r2SCAN predicts that B₂O₃ [I2₁3, cubic] has a volume of 15.5 Å³/atom. In the lab, B2O3 (P3121) shows a volume of 9.05 Å³/atom (diffraction).
r2SCAN predicts that BeCN₂ [P4₂/mmc, tetragonal] has a volume of 14.1 Å³/atom.
r2SCAN predicts that SiAs [P2/m, monoclinic] has a volume of 28.2 Å³/atom.
r²SCAN+rVV10 predicts that GdZn2 [Imma] has a volume of 19.8 Å³/atom.
r2SCAN predicts that RbSiON [Pca2₁, orthorhombic] has a volume of 14.6 Å³/atom.
r²SCANh predicts that BaBiO₂F [Pmma, orthorhombic] has a volume of 20.7 Å³/atom.
PBE gives Ba₃CdTe₄ [I4̄3m, cubic] a volume of 37.0 Å³/atom.
r2SCAN predicts that YPb [P4/mmm, tetragonal] has a volume of 28.0 Å³/atom.
PBE predicts that BaMnVF₆ [F4̄3m, cubic] has a volume of 16.1 Å³/atom.
HSE06 gives Cs₂HgO₂ [I4/mmm, tetragonal] a volume of 29.0 Å³/atom. Measurements on Cs2HgO2 (I4/mmm) find a volume of 27.46 Å³/atom (diffraction).
r2SCAN gives Re₂FeB₂ [Immm, orthorhombic] a volume of 10.0 Å³/atom.
r²SCAN+rVV10 gives CsPbClF₂ [P4/mbm, tetragonal] a volume of 26.1 Å³/atom.
PBE gives Na₂WO₄ [C2/c, monoclinic] a volume of 13.1 Å³/atom. In experiments on Na2WO4 (Fd-3m), the volume is 13.59 Å³/atom (298 K, diffraction).
r2SCAN predicts that Nb2SiB2 [P63/mmc] (no spin) has a volume of 12.1 Å³/atom.
r2SCAN predicts that Cu2ZnB2S5 [P1] has a volume of 15.1 Å³/atom.
r²SCAN+rVV10 gives Ag₂SrSiS₄ [I4̄2m, tetragonal] a volume of 21.5 Å³/atom.